r2SCAN meta-GGA gives CoNiO₂ (112̄0) (R3̄m, rhombohedral) (8.3-Å-thick slab) a DOS within ~0.2 eV of E_F of 0.410 states/eV per atom.
r2SCAN meta-GGA predicts that WC-type vanadium monocarbide has a DOS within ~0.2 eV of E_F of 0.355 states/eV per atom, an average band velocity magnitude at E_F of 3.795 10⁵ m/s, a spin polarization near the Fermi level of 5.34 % and a largest local spin magnetic moment μ_spin of 0.766 Bohr magnetons.
r2SCAN meta-GGA predicts that Hf₂CSi (100) (Imm2, orthorhombic) (7.7-Å-thick slab) has a DOS within ~0.2 eV of E_F of 0.698 states/eV per atom.
DFT (PBEsol) predicts that hcp nickel (P6₃/mmc, hexagonal) has a DOS within ~0.2 eV of E_F of 2.063 states/eV per atom, a spin polarization near the Fermi level of -83.13 % and a largest local spin magnetic moment μ_spin of 0.678 Bohr magnetons. As measured, Ni (Fm-3m) has an ordered moment of 0.6 μB (for Ni, reduced to saturation at 0 K).
DFT (PBEsol) gives a (101̄0) slab of ZrN (zirconium mononitride) (P6₃/mmc, hexagonal) (8.2-Å-thick slab) a DOS within ~0.2 eV of E_F of 0.395 states/eV per atom.
DFT (PBEsol) predicts that the (010) surface of HfPtGe2 (Pmn21) (11.7 Å film) has a DOS within ~0.2 eV of E_F of 0.558 states/eV per atom.
r2SCAN meta-GGA gives PtCo₂Si₆ (101̄0) (P3̄m1, trigonal) (6.6-Å-thick slab) a DOS within ~0.2 eV of E_F of 0.464 states/eV per atom.
rev-vdW-DF2 gives a 2D sheet of ZrBr (zirconium monobromide) (R3̄m, rhombohedral) (2-layer stack) (remark: doubtful) a DOS within ~0.2 eV of E_F of 0.180 states/eV per atom.
DFT (PBEsol) predicts that 4H-Ag (P63/mmc) has a DOS within ~0.2 eV of E_F of 0.280 states/eV per atom and an average band velocity magnitude at E_F of 13.56 10⁵ m/s.
PW91 predicts that the (001) surface of WGeSi (Cmcm) (11.5 Å film) has a DOS within ~0.2 eV of E_F of 0.586 states/eV per atom.
DFT (PBEsol) predicts that a thin (001)-oriented layer of FeMo₂ (parent-cubic {110} orientation, thickness of about 13 Å, with replacement of the outermost molybdenum by tungsten) has a DOS within ~0.2 eV of E_F of 0.875 states/eV per atom, a spin polarization near the Fermi level of 5.39 % and a largest local spin magnetic moment μ_spin of 2.128 Bohr magnetons.
DFT (PBE) gives Rh₂Ir (112̄0) (P3̄m1, trigonal) (4.1-Å-thick slab) a DOS within ~0.2 eV of E_F of 2.073 states/eV per atom.